3R beta-CuCNS (R3m, no. 160) / MS2 / theoretical band gap 2.4 eV; vs experimental value: optical gap = 3.6 eV (β, p-type, absorption edge at 345 nm, diffuse reflectance)
TaNbCo3Ag (R3m) / HSE06 hybrid DFT / theoretical band gap 0.0 eV
MgAg2SnS4 (P-42m) / HSE06 hybrid DFT / theoretical band gap 1.6 eV
zinc-blende boron monophosphide (F-43m, no. 216) / GLLB-SC / theoretical band gap 1.8 eV; vs experimental value: band gap = 2.0 eV (adamantine, 300 K)
NbCo2B4 (Immm) / BEEF-vdW / theoretical band gap 0.0 eV
LaCu2GaGe (I4mm, no. 107), on the lattice of LaRh2GaGe / r2SCAN+SOC / theoretical band gap 0.0 eV
AlB3N4 (P-43m, no. 215), +3% uniaxial strain along [111] / DFT-LDA / theoretical band gap 3.4 eV
zirconium orthogermanate (I-4m2, no. 119), on the lattice of ZrSnO4 / r2SCAN meta-GGA / theoretical band gap 2.7 eV
Nb3Cu2 (I4/mmm, no. 139), at 4 GPa / r2SCAN meta-GGA / theoretical band gap 0.0 eV
silver gallium diselenide (P-4m2, no. 115), +2.4% uniaxial strain along [110], other dimensions held / evGW0@r2SCAN / theoretical band gap 0.8 eV; vs experimental value: unstrained AgGaSe2 (I-42d): band gap = 1.77 eV (optical transmission edge)
Cu2GeSSe2 (Cmc21, no. 36) / LC-ωPBE / theoretical band gap 6.0 eV
open-framework elemental silicon (Si24) / r2SCAN meta-GGA / theoretical band gap 0.7 eV; vs experimental value: band gap = 1.3 eV (Si24, orthorhombic, direct, approximate value)